DFT results

orthorhombic Ta3Nb5N8 (space group Imm2, orthorhombic), uniaxial strain ε = +2.4% along [001] by DFT (PBE) -> volume per atom 11 Å^3/atom
rhombohedral ScGa2AlO6 (space group R3, rhombohedral) by DFT (PBEsol) -> volume per atom 10 Å^3/atom
Mg4H2O5 (space group P-3m1), +0.5% uniaxial strain along [1-100] by PET-OMAD-S+D3(BJ) (machine-learned potential) -> volume per atom 8 Å^3/atom
Pd4Se3S5 (space group R3), +0.8% biaxial strain in the (0001) plane by DFT (PBEsol) -> volume per atom 18 Å^3/atom
trigonal ZrTi2N3 (space group P-3m1, trigonal), P-3m1 site ordering, fraction of unlike pairs = 17% by DFT (PBEsol) -> volume per atom 10 Å^3/atom
monoclinic Sc2YInO6 (space group Cm, monoclinic) by SevenNet-0 (machine-learned potential) -> volume per atom 13 Å^3/atom
MnP-type PdGe (space group Pnma), +1% uniaxial strain along [100] by SevenNet-0 (machine-learned potential) -> volume per atom 17 Å^3/atom; vs measured: unstrained PdGe (Pnma): volume 15.75 Å³/atom (diffraction)
cubic silver fluoride (space group Pm-3m, cubic), (001) biaxial strain, ε = -2% by PET-OMat-S (machine-learned potential) -> volume per atom 14 Å^3/atom; vs measured: unstrained AgF (Fm-3m): volume 14.89 Å³/atom (diffraction)
zircon-type ZrSiO4 by DFT (PBE) -> volume per atom 11 Å^3/atom; vs measured: volume 10.99 Å³/atom (diffraction)
rhombohedral InGa4N5 (space group R3m, rhombohedral) by SevenNet-0 (machine-learned potential) -> volume per atom 13 Å^3/atom
monoclinic ScInN2 (space group C2/m, monoclinic), (001) biaxial strain, ε = +1% by DFT (PBEsol) -> volume per atom 12 Å^3/atom
orthorhombic K2TaNbO6 (space group Pmm2, orthorhombic) by DFT (PBE) -> volume per atom 13 Å^3/atom
tetragonal LaSi2NbO8 (space group I-4m2, tetragonal), (001) biaxial strain, ε = +0.75% by PET-OMat-S (machine-learned potential) -> volume per atom 12 Å^3/atom
cubic Sr2HfTiO6 (space group Fm-3m, cubic), (111) biaxial strain, ε = +0.8% by MACE-MPA-0 (machine-learned potential) -> volume per atom 13 Å^3/atom
Au4PbP10 (space group R3m) by PET-MAD-S 1.6 (machine-learned potential) -> volume per atom 21 Å^3/atom
CoPt2RuSi4 (space group Pm), at 6 GPa by r2SCAN meta-GGA -> volume per atom 13 Å^3/atom
NiAs-type chromium monotelluride by DFT-LDA -> volume per atom 21 Å^3/atom; vs measured: volume 21.31 Å³/atom (diffraction)
monoclinic zirconium tetrachloride (space group P2/c, monoclinic) by SevenNet-l3i5+D3(BJ) (machine-learned potential) -> volume per atom 28 Å^3/atom; vs measured: volume 27.82 Å³/atom (diffraction)
trigonal Na2BiAsSnS6 (space group P3, trigonal) by MACE-MPA-0 (machine-learned potential) -> volume per atom 25 Å^3/atom
cubic PbSrFeBiO6 (space group F-43m, cubic), under 4 GPa by DFT (PBEsol) -> volume per atom 13 Å^3/atom
tetragonal Hg3Sn2Se2Te3 (space group I4mm, tetragonal), under 2 GPa by DFT (PBE) -> volume per atom 28 Å^3/atom
SnHg2SeTe2 (space group P-3m1) by DFT-LDA -> volume per atom 26 Å^3/atom
titanium dioxide(B) (space group C2/m, monoclinic), (001) biaxial strain, ε = -1.6% by GFN1-xTB (tight binding) -> volume per atom 10 Å^3/atom; vs measured: unstrained TiO2 (P42/mnm): volume 10.39 Å³/atom (diffraction)
trigonal Si7C (space group P3m1, trigonal), uniaxial strain ε = -1.6% along [11-20] by PET-MAD-S 1.6 (machine-learned potential) -> volume per atom 17 Å^3/atom
Nb3V3Ru2 (space group R3m) by DFT (PBE) -> volume per atom 15 Å^3/atom
rock-salt HfC (space group Fm-3m) by AM05 -> volume per atom 12 Å^3/atom
HgCl (space group I4/mmm) by DFT-LDA -> volume per atom 25 Å^3/atom; vs measured: volume 27.35 Å³/atom (diffraction)
Bh CoPt, under 4 GPa by DFT (PBEsol) -> volume per atom 13 Å^3/atom; vs measured: CoPt (P4/mmm) at ambient pressure: volume 13.34 Å³/atom (diffraction)
MgZrOs2C4 (space group P4mm), -1% biaxial strain in the (110) plane by CHGNet 0.3.0 (machine-learned potential) -> volume per atom 12 Å^3/atom
monoclinic Ta2TiVC4 (space group P2/m, monoclinic), (001) biaxial strain, ε = +3% by DFT (PBE) -> volume per atom 11 Å^3/atom
trigonal InGaN2 (space group P3m1, trigonal), (10-10) biaxial strain, ε = +1% by DFT (PBE) -> volume per atom 14 Å^3/atom
CuAu-ordered Ga2AsSb (space group P-4m2, tetragonal) by MACE-MPA-0 (machine-learned potential) -> volume per atom 27 Å^3/atom